In2B4N5As (P3m1, trigonal) by PBE+D3(BJ) (remark: doubtful: the k-mesh, or the interpolation on it, may be too coarse) → DOS within ~0.4 eV of EF 0.199 states/eV per atom
HfZrV2O8 (C222, orthorhombic), same cell size and shape as HfZrSi2O8 by PBEsol → DOS within ~0.4 eV of EF 0.389 states/eV per atom, degree of spin polarisation around EF 85.22 %, maximum local spin moment 0.918 μ_B
YCu4Al8 (I4/mmm, tetragonal), (100) in-plane biaxial strain of -1% by PBE → DOS within ~0.4 eV of EF 0.271 states/eV per atom, elastic strain energy 2.026 meV per atom
Ba2LaCu2TlO7 (Pmm2, orthorhombic) by WC (remark: doubtful) → DOS within ~0.4 eV of EF 0.149 states/eV per atom
PdAu4Cu3Sn4 (C2/m, monoclinic), -3.6% [001] uniaxial strain, lateral dimensions fixed by LDA → DOS within ~0.4 eV of EF 0.309 states/eV per atom, uniaxial stress (tension positive) -7.691 GPa
VMoO5 (P4/n), +2.4% biaxial strain in the (001) plane by LDA → DOS within ~0.4 eV of EF 0.358 states/eV per atom, maximum local spin moment 0.002 μ_B; vs experiment: unstrained VMoO5 (P4/n): ordered moment 0.41 μB (for V, 2 K, neutron powder diffraction)
Ti3Nb3Al2C4 (P-3m1, trigonal) by PBE → DOS within ~0.4 eV of EF 0.320 states/eV per atom
Ba10InAl10Sn (Pmm2) by r2SCAN → DOS within ~0.4 eV of EF 0.498 states/eV per atom
MnPd2 (Pnma), +1.5% uniaxial strain along [001] by PBEsol → DOS within ~0.4 eV of EF 0.560 states/eV per atom, maximum local spin moment 3.772 μ_B, elastic strain energy 1.881 meV per atom, uniaxial stress (tension positive) 2.750 GPa; vs experiment: unstrained MnPd2 (orthorhombic, Pnma): ordered moment 4 μB (powder, for Mn, sample with 32 at% Mn, neutron diffraction)
TiTa2NbO8 (Immm, orthorhombic) by PBE → DOS within ~0.4 eV of EF 0.522 states/eV per atom
Pd3Bi2Se2 (C2/m), +2% biaxial strain in the (100) plane by PBE → DOS within ~0.4 eV of EF 0.355 states/eV per atom, elastic strain energy 3.138 meV per atom, average of the two in-plane principal stresses (tension taken as positive) 1.261 GPa
PtPd2NiSi4 (Pm) by LDA → DOS within ~0.4 eV of EF 0.282 states/eV per atom